When MnNi [Pnma] is calculated with r2SCAN, the enthalpy of formation is -0.2 eV per atom.
When VLi3S4 [I-42m] is calculated with r2SCAN, the average volume per atom is 21 Å³ per atom.
When FeLiSe2 [Pc] is calculated with HSE06, the calculated energy band gap is 1.6 eV.
We ran HSEsol on SnSe [Pm-3m] and found that its average volume per atom is 23 Å³ per atom. In experiments on SnSe (Fm-3m), the volume is 27.27 Å³/atom (diffraction).
We ran r2SCAN disordered spins on tetragonal Fe3B [I-4] (transition: Curie) and found that its TC^MFA (disordered spins) is 1858 K.
We ran r2SCAN on AuNa3S2 [R-3c] and found that its calculated energy band gap is 2.9 eV.
We ran r2SCAN on Na(NH3)BH4 [Cc] and found that its average volume per atom is 10 Å³ per atom.
We ran r2SCAN on SnHfGd [Pnma] and found that its enthalpy of formation is -0.5 eV per atom.
When MgKSb [P4/nmm] is calculated with PBE, the average volume per atom is 33 Å³ per atom. Experiment gives it a volume of 31.65 Å³/atom (diffraction).
When Al2YLuO6 [Pmc21] is calculated with r2SCAN, the enthalpy of formation is -3.6 eV per atom.
When Mg4TiSiO8 [Pmn21] is calculated with r2SCANh, the calculated Eg (direct) is 6.24 eV, the ρ_calc is 3.35 g/cc and the E_hull (compound itself excluded from the hull) is 45 meV atom⁻¹.
When Ag4BaTe3 [P4/mmm] is calculated with HSEsol, the calculated energy band gap is 0.8 eV.
We ran r2SCAN on RhReTi2 [Pm-3m] and found that its ρ_calc is 10.79 g/cc and its density of states at the Fermi level is 0.224 per eV per atom.
We ran G0W0 from r2SCAN (with r2SCAN's spin-orbit coupling added) on TlCdN3O6 [R3] and found that its smallest direct bandgap in single-shot GW (G₀W₀) with spin–orbit effects is 4.87 eV and its calculated G₀W₀+SOC gap difference Eg(direct) − Eg(fundamental) is 0.02 eV.
We ran PBE on Au2SrGe2 [I4/mmm] and found that its ρ_calc is 9.40 g/cc, its E_hull (compound itself excluded from the hull) is -31 meV atom⁻¹, its crystal binding energy relative to isolated atoms is 3.53 eV per atom and its density of states at the Fermi level is 0.33 per eV per atom. Experimentally, Au2SrGe2 (I4/mmm) has a density of 9.89 g/cm³ (ThCr2Si2 type, X-ray density, X-ray diffraction).
We ran the learned potential PET-MAD, at its own relaxed structure and not DFT's on CuPa2O6 [Cmce] and found that its volume V after geometry optimisation with a machine-learned force field is 12.31 Å³ per atom, its MLIP formation energy (MLIP-relaxed structures) is -3.160 eV per atom and its ΔE_MLIP vs. competing phases (all phases MLIP-relaxed) is 8 meV atom⁻¹.
We ran PBEsol on ZnNaPO4 [P21/c] and found that its enthalpy of formation is -2.1 eV per atom.
When Lu2BaF8 [C2/m] is calculated with HSE06, the enthalpy of formation is -4.2 eV per atom.
We ran r2SCAN on AgCuGd2Ge2 [Pmn21] and found that its modulus of elasticity in shear is 48.8 GPa and its Young modulus is 123 GPa.
When U3O8 [Cmmm] is calculated with r2SCAN+U, the ρ_calc is 8.28 g/cc and the E_hull (compound itself excluded from the hull) is 6 meV atom⁻¹. As measured, U3O8 (orthorhombic, Amm2) has a density of 8.39 g/cm³ (theoretical density).
When MnSrPF [P4/nmm] is calculated with r2SCAN, the net magnetic moment μ is 0.0 Bohr magnetons per atom.
We ran r2SCAN+rVV10 on PdAgRb2Cl6 [Fm-3m] and found that its enthalpy of formation is -1.4 eV per atom.
We ran r2SCAN on BeCo2Ta3 [Fd-3m] and found that its ρ_calc is 13.53 g/cc, its E_hull (compound itself excluded from the hull) is 94 meV atom⁻¹, its crystal binding energy relative to isolated atoms is 6.34 eV per atom and its density of states at the Fermi level is 0.60 per eV per atom.
When Li2MgS2 [P3m1] is calculated with r2SCANh, the enthalpy of formation is -1.5 eV per atom.
When Fe2Rb3F7 [I4/mmm] is calculated with r2SCAN+U, the maximum atomic magnetic moment μ_max is 3.43 μB, the net magnetization is 0.00 T and the energy by which FM order is favored over the best competing order is -30.8 meV per magnetic atom.
We ran rev-vdW-DF2 on CsAs4O6F [P1] and found that its ρ_calc is 4.02 g/cc and its E_hull (compound itself excluded from the hull) is 40 meV atom⁻¹.
We ran r2SCAN+rVV10 on MoMnCoO6 [P-421m] and found that its maximum atomic magnetic moment μ_max is 2.46 μB, its net magnetization is 0.00 T and its energy by which FM order is favored over the best competing order is -19 meV per magnetic atom.
We ran r2SCAN+rVV10 on HgAgRbO2 [C2/c] (no spin) and found that its average volume per atom is 20 Å³ per atom.
We ran HSE06 on CuYPbS3 [Cmcm] and found that its enthalpy of formation is -1.3 eV per atom.
When TiMoBr6 [P42/m] is calculated with r2SCAN+U+rVV10, the ρ_calc is 4.24 g/cc.
When ZnTl2I4 [P21] is calculated with PBE, the enthalpy of formation is -0.7 eV per atom.
We ran r2SCAN+rVV10 on AgCsBrCl2 [I4/mmm] and found that its ρ_calc is 4.63 g/cc, its E_hull (compound itself excluded from the hull) is 8 meV atom⁻¹, its crystal binding energy relative to isolated atoms is 2.91 eV per atom and its density of states at the Fermi level is 0.23 per eV per atom.